La4CoSn8 (space group Pmm2, #25) by r²SCAN -> magnetization M 0.00 μB per atom
anticotunnite Mg2Si, Cl interstitial by r²SCAN (remark: with the framework broken) -> Cl–host binding energy for a single guest atom 1.05 eV
CdGaSbTe (space group R3m, #160) by G0W0 from r2SCAN (with r2SCAN's spin-orbit coupling added) -> computed min. direct gap (G0W0, incl. SOC) 0.49 eV, smallest vertical gap minus band gap by single-shot GW including spin-orbit effects 0.00 eV
Ti7Ta8RuC16 (space group P-1, #2) by r²SCAN -> mean atomic volume 10.6 A^3/atom
Nb3AsTe3 (space group P6_3/m, #176) by PBEsol -> magnetization M 0.00 μB per atom
PtSi64 (space group R-3m), interstitial O by r²SCAN (remark: with the framework broken) -> O–host binding energy for a single guest atom 2.96 eV
pyroxene-type FeGeO3 by r2SCAN+U -> largest local moment 3.49 μ_B, μ_0M_s 0.00 T, energy gain of the FM state over the most stable alternative spin configuration -3 meV per magnetic atom
Zr3Ni2Ge3(041) slab (space group Cmcm, #63), non-spin-polarized by r²SCAN -> surface energy 1.81 J/m2
Mo3Zn2N (space group P4_132, #213), neutral N vacancy by r²SCAN -> ΔM_tot per vacancy 0.00 μ_B
Ba2MgAs2(010) slab (space group Ibam, #72) by r²SCAN -> valence band maximum below the vacuum level 2.84 eV
Ba3Al2Ge3(010) slab (space group Cmcm, #63) by PBEsol -> work function φ 2.16 eV
BiSb3Te6 (space group R3m, #160) by HSE06+D3 -> computed min. direct gap 0.27 eV, D_calc 7.22 g cm⁻³, energy relative to competing phases 1 meV atom⁻¹ [experiment: BiSb3Te6 (alloy, R-3m): band gap = 0.17 eV (FTIR absorption edge)]
Zr9Mo4O3 (space group P63/mmc) by r²SCAN -> elongation ratio of the Wulff shape 1.21, Wulff shape flatness 1, Wulff area fraction of the main facet family 47 %, average surface energy γ_avg of the Wulff particle 1.926 J/m2, formation energy E_f of 5 nm NPs -0.910 eV/atom, sphericity of the Wulff shape 0.93
Nb4Sn3 (space group I4/mmm), (001) surface, slab: large by RPBE -> H adsorption energy (RPBE) -0.12 eV
Ga2Sn2O7 (space group C2/c, #15) by derived from HSE06, and from the study of self-trapping (r2SCAN, with the carrier's self-interaction removed), with any spin-orbit correction -> computed Eg (incl. any SOC shift) − STH level depth 1.40 eV
SrPbGeO4 (space group P2_12_12_1, #19) by r2SCAN+rVV10 -> mean atomic volume 15.4 A^3/atom